Calculated properties

We ran PBEsol on HfPdPb [F-43m] and found that its Voigt–Reuss–Hill shear modulus is 53.40 GPa, its Hill-averaged Young's modulus is 140.4 GPa, its elastic constant C11 is 185.4 GPa, its elastic constant C12 is 96.96 GPa and its elastic constant C44 is 60.57 GPa.
When ThSi2-type YSi2 [I41/amd] is calculated with PET-OMat-S (machine-learned potential), the mean atomic volume is 19.3 Å^3/atom. Experimentally, YSi2 (P6/mmm) has a volume of 17.53 Å³/atom (diffraction).
We ran PBEsol on ordered Ba0.8Ca0.2O [I4/m] (in the Sr4CaO5 lattice) and found that its calculated direct band gap is 2.062 eV.
We ran LDA on FePdNi2N [P4/mmm] and found that its calculated VBM–CBM gap is 0.00 eV.